C7H7CuNO6 (C2/c): theory against experiment

Volume: calculated: r²SCAN+rVV10 8.9 Å³/atom | lab: 9.90 Å³/atom (298 K, diffraction)